Computed values

HSE12s+SOC predicts that the (001) orthorhombic La2PtPd2 surface in Immm (4.0 Å film) has a calculated electronic band gap of 0.00 eV.
HSE06 predicts that Ta2Ru3Rh3 in Pm has an average DOS within approximately ±0.4 eV of the Fermi level of 0.590 states/eV per atom and an excess enthalpy over a mechanical mixture of P63/mmc TaRh3 and P63/mmc TaRu3 of -30.71 meV per atom.
r2SCAN predicts that monoclinic magnesium tantalate (MgTa2O6) in C2/m (remark: doubtful) has a direction-averaged hole mass mh (harmonic mean) of 2.780 m_0.
r2SCAN+D3(BJ)-ATM predicts that MgCd2Zn2Se5 in R3m has a calculated minimum direct energy gap of 1.406 eV.
r2SCAN+rVV10 gives P on the Se site (P_Se) (site 2 of 9) in a sheet of HfSn4SSe9 (1 in 18) a substitution energy of 2.36 eV.
When undoped BeTe (zincblende, F-43m) is measured, the band gap is 2.7 eV. r2SCAN gives Ir on the Be site (Ir_Be) in cubic beryllium telluride (BeTe) in F-43m (1 in 27) (remark: doubtful) a calculated width of the largest electronic gap close to EF of 0.893 eV and a calculated highest occupied to lowest unoccupied eigenvalue gap of 0.335 eV.
TASK predicts that neutral Cl on the In site (Cl_In) in cubic MgInCl3 in Pm-3m (40-atom cell) (remark: doubtful: the cell's symmetry or starting geometry may have kept it from a lower structure) has a total magnetic moment per cell of 2 μ_B and a maximum local spin moment of 0.568 μ_B.
PBEsol predicts that the (010) rhombohedral HNiOCl surface in R3m (9.7 Å film) has a γ_surf of 0.40 J/m².
PBEsol predicts that a neutral B vacancy in AlB2-type NbB2 in P6/mmm (24-atom cell) has an average DOS within approximately ±0.4 eV of the Fermi level of 0.283 states/eV per atom.
LDA gives a neutral missing Ga atom (v_Ga) (site 2 of 2) in orthorhombic ordered Ga0.5Al0.5P in Pmm2 (48-atom cell) (remark: doubtful: the moment doesn't fit the electron count, so bands are partly filled on this k-mesh) a total magnetic moment per cell of 0.770 μ_B and a maximum local spin moment of 0.247 μ_B.
LAK predicts that benitoite-type BaSi4O9 has a calculated width of the largest electronic gap close to EF of 4.965 eV and a calculated highest occupied to lowest unoccupied eigenvalue gap of 4.965 eV.
PBEsol predicts that Sr2AsPF2 in Pm (remark: doubtful: it relaxed to a cell whose proportions differ from the given one's by over 8%) has a calculated electronic band gap of 0.00 eV.